Q: What does GGA-PBEsol give for Pb2Sn2SeTe3 (space group R-3m)?
A: The elastic constant C44 is 48.08 GPa, the Poisson's ratio (Hill average) is 0.244, the longitudinal speed of sound in a polycrystal is 3.402 km/s, the transverse speed of sound in a polycrystal is 1.979 km/s and the elastic Debye temperature is 208.2 K.

Task: estimate the GGA-PBEsol result for NbRu2RhAl2 (space group P4mm).
Answer: lowest optical phonon at the zone centre (negative if imaginary) 111.4 cm⁻¹

Q: What does MACE-MPA-0 (machine-learned potential) give for an aluminum-on-silicon substitution (AlSi) (site 1 of 4) in Si₂CGe (space group Pmc2₁) (1/16 substitution) (remark: doubtful: it relaxed to a cell whose proportions differ from the given one's by over 8%)?
A: The substitution energy is -0.73 eV.

Measurements on Fe3Pt (Cu3Au type, Pm-3m) find an ordered moment of 2.7 μB (for Fe, 4.2 K, atomically ordered).
Q: What does r²SCAN give for Fe₃Pt (space group Pm-3n)?
A: The density of states within about 0.4 eV of the Fermi level is 0.500 states/eV per atom, the spin polarisation near the Fermi level is -46.94 % and the largest spin moment on one atom is 3.075 μB.

Q: What does r²SCAN give for a neutral H interstitial in TaNbMo5P7 (space group P3m1) (42-atom cell)?
A: The largest shift of a host atom is 0.037 Å.

Task: estimate the r²SCAN result for Si substituting for Ge in Ni5Ge3 (space group P63/mcm) (1 in 12).
Answer: substitution energy -0.76 eV

Q: What does MS1 give for a ruthenium-on-silicon substitution (RuSi) in CrB-type ScSi (space group Cmcm) (1/14 substitution) (remark: doubtful: it includes the strain energy of another functional's geometry)?
A: The substitution energy is 1.05 eV.

Q: What does HSE give for an YMn₂PN(100) slab (space group Cmcm) (film 7.1 angstroms in thickness)?
A: The work function is 3.29 eV.

Q: What does GGA-PBEsol give for CaVB₄ (space group P6/mmm)?
A: The elastic constant C33 is 369.1 GPa, the elastic constant C44 is 164.6 GPa, the Poisson's ratio (Hill average) is 0.132, the longitudinal speed of sound in a polycrystal is 10.61 km/s, the transverse speed of sound in a polycrystal is 6.906 km/s and the elastic Debye temperature is 1063 K.

Task: estimate the HSE result for a neutral Pt vacancy in WPtCu (space group P4/nmm) (54-atom cell).
Answer: density of states within about 0.4 eV of the Fermi level 0.314 states/eV per atom

Measurements on H2P2ZrO6 (P-3m1) find a volume of 12.89 Å³/atom (diffraction).
Q: What does rVV10 give for H₂P₂ZrO₆ (space group P-3)?
A: The volume is 12.7 Å³ per atom.

Task: estimate the SOGGA result for the (10-10) surface of RhCo (space group P-3m1) (6.8 Å film).
Answer: density of states within about 0.2 eV of the Fermi level 1.508 states/eV per atom, spin polarisation near the Fermi level -27.30 % and largest spin moment on one atom 1.834 μB

Task: estimate the DD-r2SCANH result for NaSrBO3 (space group P21/c).
Answer: theoretical widest gap near the Fermi level 7.712 eV and theoretical gap between filled and empty levels 7.712 eV

Q: What does MS-B86bl give for La₂Zr₂O₅Te₂ (space group I4/mmm)?
A: The theoretical widest gap near the Fermi level is 1.158 eV and the theoretical gap between filled and empty levels is 1.158 eV.

Task: estimate the HSE06+D3(BJ) result for Hf₂TiSnTe₅S₃ (space group Pm).
Answer: theoretical band gap 0.00 eV

Q: What does MVS give for L12 MnPd3 (space group Pm-3m)?
A: The net moment is 1.24 μB per atom.

Q: What does BLYP give for La₆IrRhO₁₄ (space group C2/m) (remark: doubtful: it includes the strain energy of another functional's geometry)?
A: The energy of mixing from La3IrO7 and La3RhO7 in the Cmcm structure is -7.939 meV/atom.

Task: estimate the GGA-PBEsol result for Fe₁₁Si₅ (space group Pm-3m).
Answer: density of states within about 0.4 eV of the Fermi level 0.775 states/eV per atom, spin polarisation near the Fermi level 39.89 % and largest spin moment on one atom 2.561 μB

Task: estimate the HSE result for a CaMnNiP₂(100) slab (space group I-4m2) (film 7.5 angstroms in thickness) (remark: doubtful: it includes the strain energy of another functional's geometry).
Answer: surface energy 0.35 J/m²

Task: estimate the r²SCAN result for SnSi₁₃ (space group I-4m2).
Answer: theoretical widest gap near the Fermi level 0.476 eV and theoretical gap between filled and empty levels 0.476 eV

Task: estimate the mBEEF result for Mg₆AuBi₂ (space group P-62m).
Answer: density of states within about 0.4 eV of the Fermi level 0.266 states/eV per atom

Q: What does PBEsol+SOC give for a thin film exposing the (001) face of MnSi₂ (~15 Å thick, outermost Si replaced by Au)?
A: The density of states within about 0.2 eV of the Fermi level is 0.551 states/eV per atom, the largest spin moment on one atom is 1.846 μB and the largest orbital moment on one atom, in size is 0.036 μB.

Task: estimate the N12 result for a neutral vacant silver site (VAg) (site 5 of 5) in Ag₉Cu (space group Pmmm) (simulation box of 40 atoms).
Answer: density of states within about 0.4 eV of the Fermi level 0.264 states/eV per atom

Task: estimate the HSEsol result for a rock salt PuSb(001) slab (film 12.3 angstroms in thickness).
Answer: theoretical band gap 0.00 eV